Computed values

In2MnCsBr5 (I4/mcm, No. 140) was studied in r²SCAN+U+rVV10, where its ΔHf equals -1.20 eV atom⁻¹.

Within r2SCAN, Rb2AgNp3O12 (R-3m) is found to have a ΔE_hull of 53 meV per atom, a cohesive energy of 5.25 eV atom⁻¹, a density of 6.19 g/cm3 and a formation energy E_f calculated with spin–orbit coupling (SOC) of -2.441 eV atom⁻¹.

Within r2SCAN, RhLa3Ca (Pm-3m, No. 221) is found to have a Ca 3d partial density of states at the Fermi level per eV per Ca atom of 0.57, a La 5d partial density of states at the Fermi level per eV per La atom of 1.67, a La 4f partial density of states at the Fermi level per eV per La atom of 0.16 and a Rh 4d partial density of states at the Fermi level per eV per Rh atom of 0.17.

Within r²SCAN+rVV10, TiIn3Sc3Se8 (R-3m, No. 166) is found to have a plasma frequency of 0.89 eV, a Fermi velocity vF (rms) of 2.73 ×10⁵ m/s, a product of resistivity and mean free path of 202 ×10⁻¹⁶ Ω m², a lowest free-carrier plasma energy of 0.83 eV, a largest intraband plasma frequency of 1.01 eV and a product of resistivity and electron mean free path along the most favourable axis of 194 ×10⁻¹⁶ Ω m².

Experiment gives C12H12CdN10O2 (P21/c) a volume of 9.88 Å³/atom (296 K, diffraction). C12H12CdN10O2 (P21/c) was studied in r²SCAN+rVV10, where its volume per atom equals 9.5 Å3/atom.

AlY4Si3 (Pmm2, No. 25) was studied in r2SCAN, where its ΔHf equals -0.81 eV atom⁻¹.

RhLi2NaCl6 (R3, No. 146) was studied in r2SCAN, where its effective mass of electrons in the (001) plane equals 7.3 mₑ and its effective mass of electrons along the crystallographic c axis equals 5.0 mₑ.

Fe2Pd5Pt4 (P2/m) was studied in r2SCAN, where its plasma frequency equals 4.42 eV, its Fermi velocity vF (rms) equals 3.53 ×10⁵ m/s, its product of resistivity and mean free path equals 10.8 ×10⁻¹⁶ Ω m², its lowest free-carrier plasma energy equals 3.17 eV, its largest intraband plasma frequency equals 6.01 eV and its product of resistivity and electron mean free path along the most favourable axis equals 6.10 ×10⁻¹⁶ Ω m².

Within r2SCAN, Fe3NiN (Pm-3m) is found to have a Vzz(Fe) of -5.76 ×10²¹ V/m², a quadrupole asymmetry parameter for iron of 0.00, a Vzz(Ni) of 0.00 ×10²¹ V/m² and a Vzz(N) of 0.00 ×10²¹ V/m².

Within r2SCAN, Pd2AgAu (R3m) is found to have a Vzz(Ag) of -2.93 ×10²¹ V/m² and a quadrupole asymmetry parameter for silver of 0.00.

Within r2SCAN, GaZn4Ca5 (P4/mmm, No. 123) is found to have a 3d-projected electron count per Zn site in the occupied bands of 10, a barycentre of the filled part of the Zn 3d band referenced to the Fermi energy of -7.15 eV, a 4s-projected electron count per Ga site in the occupied bands of 1.7, a barycentre of the filled part of the Ga 4s band referenced to the Fermi energy of -5.83 eV, a 4p-projected electron count per Ga site in the occupied bands of 3.0 and a barycentre of the filled part of the Ga 4p band referenced to the Fermi energy of -1.40 eV.

Within r²SCAN+rVV10, Na2ZrI6 (R-3) is found to have a Bader partial charge averaged over Na sites of 0.86 e, a Bader partial charge averaged over Zr sites of 2.06 e and a Bader partial charge averaged over I sites of -0.63 e.

Within r²SCAN+rVV10, C10H9ClN2O4 (Pc, No. 7) is found to have a 2p-projected electron count per N site in the occupied bands of 3.6, a mean energy of the filled nitrogen 2p states measured from the valence band edge of -4.99 eV, a 3p-projected electron count per Cl site in the occupied bands of 1.4 and a mean energy of the filled chlorine 3p states measured from the valence band edge of -7.63 eV.

RbTcF6 (R-3m) was studied in r²SCAN shifted to the HSE06 gap, where its n∞ equals 1.63, its high-frequency dielectric constant equals 2.65, its refractive index at a wavelength of 589 nm equals 2.09, its long-wavelength birefringence equals 0.065, its birefringence at 589 nm equals 0.402 and its photon energy at which the direct absorption coefficient reaches 1 μm⁻¹ equals 2.04 eV.

Sr2PdAu4Ge3 (P-4m2) was studied in r2SCAN, where its plasma frequency equals 4.47 eV, its Fermi velocity vF (rms) equals 6.23 ×10⁵ m/s, its product of resistivity and mean free path equals 16.0 ×10⁻¹⁶ Ω m², its lowest free-carrier plasma energy equals 3.13 eV, its largest intraband plasma frequency equals 5.01 eV and its product of resistivity and electron mean free path along the most favourable axis equals 12.9 ×10⁻¹⁶ Ω m².

C4H16In2N2Sb2Se7 (C2/c) was studied in r²SCAN+rVV10, where its modulus of the indium nuclear quadrupole coupling e²Qq/h equals 75.4 MHz, its highest zero-field quadrupole resonance frequency of the In nuclei equals 12.0 MHz, its Vzz(Sb) equals -22.0 ×10²¹ V/m², its quadrupole asymmetry parameter for antimony equals 0.07, its modulus of the antimony nuclear quadrupole coupling e²Qq/h equals 289 MHz and its highest zero-field quadrupole resonance frequency of the Sb nuclei equals 86.5 MHz.

Within r²SCAN+rVV10, C28H18N6O10Zn2 (P-1, No. 2) is found to have a C24 of 19.4 GPa, a C25 of 0.3 GPa, a C26 of 1.6 GPa, a C34 of 4.7 GPa, a C35 of -2.0 GPa and a C36 of 1.8 GPa.

Within r2SCAN, tin-119 Mössbauer spectra of Sn4Cu3PdCa2 (P-4m2, No. 115) is found to have a mean isomer shift δ with respect to CaSnO3 or SnO2 of 1.89 mm/s.

Within HSE06, PdBiSbO6 (P-31c, No. 163) is found to have a calculated minimum direct energy gap of 2.44 eV, a calculated band gap with SOC of 2.10 eV and a calculated smallest same-k valence-to-conduction gap with SOC of 2.29 eV.

ZnHg3Cs2F12 (R-3m, No. 166) was studied in r2SCAN, where its N(EF) including spin-orbit coupling equals 0.27 per eV per atom.

Within r2SCAN, SnRhCu2 (P4/mmm, No. 123) is found to have a Bader partial charge averaged over Cu sites of 0.01 e, a Bader partial charge averaged over Rh sites of -0.59 e and a Bader partial charge averaged over Sn sites of 0.56 e.

C17H13AgClN3S (P-1, No. 2) was studied in r²SCAN+rVV10, where its electron m* at 2° relative to the c axis equals 3.5 mₑ and its effective electron mass along a direction 14° from [010] equals 8.5 mₑ.

Within r²SCAN+U+rVV10, AuMnCl4 (C2/c, No. 15) is found to have an absolute value of the spin moment μS at the Mn site (SOC included) of 3.89 μB.

Ni6Eu3Si2 (Im-3m, No. 229) was studied in r2SCAN, where its net magnetic moment μ equals 0.00 μ_B/atom.

Fe2GdB2 (I4/mmm, No. 139) was studied in r2SCAN, where its Gd 5d partial density of states at the Fermi level per eV per Gd atom equals 0.23, its Gd 4f partial density of states at the Fermi level per eV per Gd atom equals 0.027, its Fe 3d partial density of states at the Fermi level per eV per Fe atom equals 0.51 and its B 2p partial density of states at the Fermi level per eV per B atom equals 0.13.

Within r2SCAN, Ni2Ge (P-1, No. 2) is found to have an absorption cross section per particle volume (C_abs/V) for a small sphere immersed in water, 400 to 700 nm of 18 μm²/μm³ and an absorption cross section per particle volume (C_abs/V) for a small sphere immersed in water, 700 to 1350 nm of 5.0 μm²/μm³.

MoYN3 (C2/c, No. 15) was studied in GW (G₀W₀@r²SCAN), where its calculated minimum direct energy gap equals 3.28 eV, its QP renormalization factor Z_VBM equals 0.75, its Z_CBM equals 0.77, its calculated band gap with SOC equals 3.08 eV and its calculated smallest same-k valence-to-conduction gap with SOC equals 3.27 eV.

Ga2PtPdBa (P4/nmm, No. 129) was studied in r2SCAN, where its plasma frequency equals 4.49 eV, its Fermi velocity vF (rms) equals 5.48 ×10⁵ m/s, its product of resistivity and mean free path equals 14.1 ×10⁻¹⁶ Ω m², its lowest free-carrier plasma energy equals 2.62 eV, its largest intraband plasma frequency equals 5.17 eV and its product of resistivity and electron mean free path along the most favourable axis equals 10.4 ×10⁻¹⁶ Ω m².

Ni5RuAl6 (Cmmm) was studied in r2SCAN, where its Vzz(Ru) equals -1.52 ×10²¹ V/m², its quadrupole asymmetry parameter for ruthenium equals 0.42, its modulus of the ruthenium nuclear quadrupole coupling e²Qq/h equals 16.9 MHz and its highest zero-field quadrupole resonance frequency of the Ru nuclei equals 4.92 MHz.

Within r2SCAN, CaPd3P2 (C2/m) is found to have a width of the energy range where the principal components of Re ε differ in sign of 0.00 eV and an average imaginary part of the interband relative permittivity (800–2500 nm) of 38.

Within r2SCAN, CaBi2O9P2 (Pnma, No. 62) is found to have an electron effective mass m* of 1.70 mₑ.

BaCaAs (I4/mmm) was studied in r²SCAN+rVV10, where its average QTAIM atomic volume of Ba equals 31.3 Å^3, its average QTAIM atomic volume of Ca equals 17.0 Å^3 and its average QTAIM atomic volume of As equals 43.9 Å^3.